{"compound": "K2LiOs2O6", "space_group": "R-3", "method": "MACE-MPA-0 (machine-learned potential)", "cell volume per atom [A^3/atom]": 14.0}
{"compound": "alpha-Sn", "method": "MACE-MPA-0 (machine-learned potential)", "cell volume per atom [A^3/atom]": 35.8, "measured": "volume = 34.19 Å³/atom (diffraction)"}